Computed values

formula, symmetry, system, functional, volume [Å^3/atom], observed
ordered W0.5Mo0.5Ni, "Pmm2, orthorhombic", biaxially strained by +1.6% in the (100) plane, LAK, 13.8, -
HfZr2MoO8, P-4m2, -, PET-OMat-S (machine-learned potential), 11.1, -
WAl, P4/mmm, -, DFT-r2SCAN, 15.3, -
high-temperature clinoenstatite (magnesium metasilicate), "C2/c, monoclinic", biaxially strained by -1% in the (010) plane, rigid-ion Morse (force field), 10.9, unstrained MgSiO3 (Pbca): volume = 10.39 Å³/atom (diffraction)
InHgScC2, "P-4m2, tetragonal", -, DFT-PBEsol, 17.6, -
ordered Hg0.5Zn0.5Se0.5Te0.5, "P2, monoclinic", biaxially strained by +1.5% in the (001) plane, DFT-PBEsol, 25.5, -
cobalt orthosilicate, "Fd-3m, cubic", biaxially strained by -1.5% in the (001) plane, DFT-PBE, 9.6, "unstrained Co2SiO4 (Pnma): volume = 10.56 Å³/atom (300 K, diffraction)"
ordered GaP0.5Sb0.5, "P-4m2, tetragonal", biaxially strained by +1% in the (001) plane, PBE+D4, 24.4, -
SnTiCa2O6, "P4mm, tetragonal", -, DFT-r2SCAN, 12.5, -
ordered Hf0.5Zr0.5SiO4, "Amm2, orthorhombic", -, MACE-MPA-0 (machine-learned potential), 11.9, -
cobalt monogermanide, "Pnma, orthorhombic", -, DFT-PBE, 13.4, -
strontium hexaboride, "Pm-3m, cubic", -, DFT-r2SCAN, 10.5, -